TiGeO4 (space group C2221, No. 20) | HSE06 | calculated electronic band gap 5.91 eV
Pb3STe2 (space group P-3m1, No. 164) | HSE06 | calculated electronic band gap 0.99 eV
ZnAl2B6 (space group P6/mmm, No. 191) | HSE06 | calculated electronic band gap 0.00 eV
RbAuClF2 (space group C2/m) | HSE03 | calculated electronic band gap 2.38 eV
ZnCrF6 (space group R-3, No. 148), +2.4% strain along [0001], no Poisson relaxation | HSE06 | calculated electronic band gap 3.16 eV
HfAgNiCu (space group Pmmm, No. 47), with the lattice vectors of HfRhNiCu | HSE06 | calculated electronic band gap 0.00 eV
Cu2VTeS3 (space group Cm, No. 8), ε_biax = -0.75% in the (001) plane | HISS+SOC | calculated electronic band gap 0.00 eV
YMgPd6 (space group P4/mmm, No. 123) | HSE06 | calculated electronic band gap 0.00 eV
CdCN2 (space group R-3m, No. 166), [11-20], [1-100] shear strain component = +2.4% | DSH | calculated electronic band gap 4.48 eV
TiO2-II (space group Pbcn), +1.2% uniaxial strain along [010] | HISS | calculated electronic band gap 4.92 eV; vs lab value: TiO2 (Pbcn): band gap = 3.18 eV (powder, nanostructure, valence-loss EELS and UV-VIS diffuse reflectance)
TiSiC2 (space group P-4m2, No. 115), +2% strain along [001], no Poisson relaxation | GW (G0W0 from PBEsol) | calculated electronic band gap 0.76 eV
Cs4RbCuO2Te (space group P4/mmm, No. 123), [110], [001] shear strain component = +2.25% | PBEsol+U | calculated electronic band gap 0.99 eV